Co2 S12 Se3 in R3 by DFT (PBE) → cell volume per atom 26.1 Å3/atom
Al2 Mg2 O5 in Pna21 by DFT (r2SCAN) → cell volume per atom 12.4 Å3/atom
BiTeF in R-3m by r2SCAN+rVV10 → cell volume per atom 26.5 Å3/atom
Bi1 Br1 Hf1 O3 in C2/m by r2SCANh → cell volume per atom 18.2 Å3/atom
MgHgTe2 in I-42d by r2SCAN+rVV10 → cell volume per atom 34.0 Å3/atom
potassium bismuth sulfide in R-3m by DFT (PBE) → cell volume per atom 27.9 Å3/atom [expt.: volume = 27.18 Å³/atom (293 K, diffraction)]
Ga9 Pd2 U3 in Immm by DFT (r2SCAN) → cell volume per atom 18.6 Å3/atom
Ge in P-6m2 by DFT (r2SCAN) → cell volume per atom 23.0 Å3/atom [expt.: Ge (Fd-3m): volume = 22.64 Å³/atom (298 K, diffraction)]
Al1 La1 Mg1 in Imma by DFT (r2SCAN) → cell volume per atom 24.9 Å3/atom
lithium arsenide in Fm-3m by hybrid DFT (HSE06) → cell volume per atom 14.1 Å3/atom [expt.: Li3As (P63/mmc): volume = 16.27 Å³/atom (diffraction)]
Li2 Mn1 N2 in P-3m1 by r2SCAN+rVV10 → cell volume per atom 8.2 Å3/atom
Mn1 Ni2 Sb2 Zr1 in I-42d by DFT (r2SCAN) → cell volume per atom 18.4 Å3/atom
C4S6 in P-1 by r2SCAN+D4 → cell volume per atom 19.2 Å3/atom [expt.: C4S6 (P21/c): volume = 19.03 Å³/atom (293 K, diffraction)]
LiRhTiO4 in Pm by DFT (r2SCAN) → cell volume per atom 10.3 Å3/atom
Ca1 Cs2 H6 Sr1 in Fm-3m by DFT (r2SCAN) → cell volume per atom 21.1 Å3/atom
Ca3 Cu1 F4 O2 in P4/mmm by DFT (r2SCAN) → cell volume per atom 12.7 Å3/atom
MnThI6 in C2/m by r2SCAN+U → cell volume per atom 49.6 Å3/atom
TiOF2 in P3121 by r2SCAN+rVV10 → cell volume per atom 13.7 Å3/atom
VTcCl6 in P2/m by r2SCAN+U+rVV10 → cell volume per atom 21.7 Å3/atom
As1 Ce1 Ni1 in P63/mmc by DFT (r2SCAN) → cell volume per atom 19.6 Å3/atom
potassium tetrafluoronickelate(II) in I4/mmm by DFT (PBE) → cell volume per atom 15.7 Å3/atom [expt.: volume = 15.06 Å³/atom (diffraction)]
Ba1 Ge3 Rh1 in I4mm by DFT (r2SCAN) → cell volume per atom 21.2 Å3/atom
cesium tribromide in Pnma by r2SCAN+rVV10 → cell volume per atom 37.9 Å3/atom
Mg1 S2 Zr1 in P63/mmc by DFT (r2SCAN) → cell volume per atom 17.7 Å3/atom
Ruddlesden-Popper Sr3Fe2O6 in I4/mmm by hybrid DFT (HSE06) → cell volume per atom 13.8 Å3/atom
bismuth triiodide in P6322 by DFT (PBE) → cell volume per atom 44.2 Å3/atom [expt.: BiI3 (R-3): volume = 42.23 Å³/atom (diffraction)]
Al1 Cr2 Mg1 O6 in R3 by DFT (PBE) → cell volume per atom 9.6 Å3/atom
Y2CoRuO6 in P21/c by DFT (r2SCAN) → cell volume per atom 11.3 Å3/atom
cesium manganese iodide in P63/mmc by r2SCAN+U → cell volume per atom 41.7 Å3/atom [expt.: volume = 40.42 Å³/atom (diffraction)]
Co1 Mn1 O2 in Pmc21 by r2SCAN+U → cell volume per atom 12.6 Å3/atom
H3 N1 Tb2 in Pn-3m by DFT (PBE) → cell volume per atom 12.7 Å3/atom
K6Ni5Mn6O23 in P1 by r2SCAN+U → cell volume per atom 12.7 Å3/atom